Simulation summary

[PBEsol] tetragonal Ga8NP7 [P-4m2], on the lattice of Al8NP7: theoretical band gap = 0.6 eV
[DD-r2SCANH] rhombohedral AlIrF6 [R-3]: theoretical band gap = 7.0 eV
[PBEsol] orthorhombic LiZr3 [Cmcm]: theoretical band gap = 0.0 eV
[GW (G0W0 from r2SCAN)] tetragonal AlB4N5 [I-4m2], +2% uniaxial strain along [110]: theoretical band gap = 4.7 eV
[LDA] rhombohedral Zr2VAl3 [R-3m], -1.2% uniaxial strain along [0001]: theoretical band gap = 0.0 eV
[HSE06] tetragonal Na2MgSnSe4 [I-4], at 0.5 GPa: theoretical band gap = 2.7 eV
[DD-r2SCANH] c-ZrO2: theoretical band gap = 5.6 eV; vs expt.: band gap = 5.8 eV (cubic fluorite, indirect)
[DD-r2SCANH] hexagonal KCsS [P63/mmc]: theoretical band gap = 3.4 eV
[HSE06] paraelectric BaAl2O4, -0.75% uniaxial strain along [1-100]: theoretical band gap = 5.6 eV; vs expt.: BaAl2O4 (P63): optical gap = 6.5 eV (roughly, at 10 K, by ultraviolet excitation spectroscopy, on a powder)
[B1WC] trigonal GeSb4Te7, +0.75% uniaxial strain along [11-20] (remark: doubtful): theoretical band gap = 0.7 eV; vs expt.: GeSb4Te7 (amorphous): optical gap = 0.5 eV (film, optical transmission)
[LDA] tetragonal Sc2MoAl5 [I4mm], on the lattice of Sc2MoGa5: theoretical band gap = 0.0 eV
[HSE06] orthorhombic ordered Ga0.8In0.2Sb [Imm2]: theoretical band gap = 0.6 eV
[HSE06] BeZn2Se3 [Imm2]: theoretical band gap = 3.1 eV
[LDA] triclinic Sr4ZrPb3O12 [P-1], +0.8% biaxial strain in the (010) plane: theoretical band gap = 1.2 eV
[HSE06] orthorhombic YPd [Cmcm], +2.4% uniaxial strain along [010], other dimensions held: theoretical band gap = 0.0 eV
[HSE06] Mg2Al [P63/mmc]: theoretical band gap = 0.0 eV
[HSE06] Cu2ZnSiS4 [Pc], +1.5% biaxial strain in the (001) plane, other dimensions held: theoretical band gap = 2.9 eV; vs expt.: unstrained Cu2ZnSiS4 (wurtz-stannite, Pmn21): band gap = 2.97 eV (300 K, indirect)
[GW (G0W0 from PBE)] trigonal ordered In0.5Ga0.5P [P3m1], at 1.5 GPa: theoretical band gap = 1.4 eV; vs expt.: In0.5Ga0.5P (alloy, F-43m) at ambient pressure: band gap = 1.9 eV (295 K)
[PBEsol] tetragonal TlInTe2, at 4.5 GPa: theoretical band gap = 0.0 eV; vs expt.: TlInTe2 (I4/mcm) at ambient pressure: band gap = 0.86 eV (indirect)
[LDA] rhombohedral In7N3Sb4 [R3], at 4 GPa: theoretical band gap = 0.0 eV
[LDA] rock-salt CdS [Fm-3m], +2% biaxial strain in the (001) plane, other dimensions held: theoretical band gap = 0.0 eV; vs expt.: unstrained CdS (phase not stated): band gap = 2.43 eV (298 K, direct, bulk value)
[r2SCAN] cubic MgZnRb2F6 [Fm-3m]: theoretical band gap = 6.6 eV
[HSE06] MgCd3S3Te [Pmn21], on the lattice of MgHg3S3Te: theoretical band gap = 2.3 eV
[SCAN+rVV10] hexagonal Hf3IrAl3Si2 [P-62m]: theoretical band gap = 0.0 eV
[r2SCAN+rVV10] rhombohedral Cd4HgSeTe4 [R3m]: theoretical band gap = 0.4 eV
[HSEsol] monoclinic Ta5Cr [C2/m], +1% uniaxial strain along [001]: theoretical band gap = 0.0 eV
[optB88-vdW] tetragonal HfTiTa2Ge2 [I4mm]: theoretical band gap = 0.0 eV
[HSE06] orthorhombic RuS2 [Pnnm]: theoretical band gap = 2.0 eV; vs expt.: RuS2 (pyrite, Pa-3): band gap = 1.3 eV (indirect, approximate, optical absorption)
[HISS] HfPt2Se5Te [P3m1]: theoretical band gap = 0.5 eV
[WC] tetragonal BaTiSe3 [P4mm]: theoretical band gap = 0.0 eV; vs expt.: BaTiSe3 (P31c): band gap = 0.2 eV (lowest absorption edge in polarised infrared transmission)
[r2SCAN] orthorhombic TiCu2 [Cmcm]: theoretical band gap = 0.0 eV
[HSE06] tetragonal Ba2Al7Sn [P-4m2]: theoretical band gap = 0.0 eV